orthorhombic-I ZrO2 | r2SCAN meta-GGA | atomic volume 11.3 Å³ per atom [observed: ZrO2 (P21/c): volume 11.74 Å³/atom (diffraction)]
Y2TaCo2 (space group Immm, No. 71), +1.5% biaxial strain in the (001) plane | DFT (PBEsol) | atomic volume 18.9 Å³ per atom